Calculated properties

| Compound | Symmetry | Case | Functional | Result | experiment |
|---|---|---|---|---|---|
| WNbVSi6 | P2 | - | DFT-PBE | volume per atom 13.7 Å³/atom | - |
| NiO (nickel monoxide) | - | isolated sheet | DFT-PBEsol | lowest optical phonon frequency at Γ (imaginary shown as negative) 49.97 1/cm | - |
| TiNbMoN3 | P3m1 | - | SevenNet-0 (machine-learned potential) | compression modulus 214 GPa | - |
| ordered In0.25Ga0.75BO3 | R32, #155 | - | MACE-MPA-0 (machine-learned potential) | elastic stiffness c44 44.43 GPa; Poisson's ratio ν_H in the Hill approximation 0.316; longitudinal wave velocity of the polycrystalline aggregate 7.447 km/s; v_t (polycrystal) 3.866 km/s; Debye temperature derived from elastic moduli 602.9 K | - |
| EuPt4Sn4 | P63/mmc | - | PBE+U | maximum local spin moment 6.710 Bohr magnetons | - |
| TaVH | Cm, #8 | - | DFT-PBEsol | volume per atom 11.0 Å³/atom | - |
| 4H-SiC | P63mc | - | DFT-r2SCAN | conduction-band effective mass 0.35 m₀ | electron mass 0.4 m_e (4H, per valley with 3 valleys, used for Richardson constant on (0001)) |
| AuGaCl4 | C2/m, #12 | at 2 GPa | PBE+D3(BJ) | density 5.099 g/cm³; change in cell volume -5.407 % | - |
| half-Heusler YNiBi | F-43m | - | DFT-PBEsol | calculated E_gap 0.21 eV | - |
| ordered Hg0.5Zn0.5S | P6_3mc, #186 | - | DFT-r2SCAN | volume per atom 22.7 Å³/atom | - |
| IrCoNiSi6 | I4mm, #107 | at 6 GPa | optB88-vdW | calculated E_gap 0.00 eV | - |
| GaZr | P-6m2 | - | PET-MAD-S 1.6 (machine-learned potential) | volume per atom 19.7 Å³/atom | GaZr (I41/amd): volume 19.20 Å³/atom (diffraction) |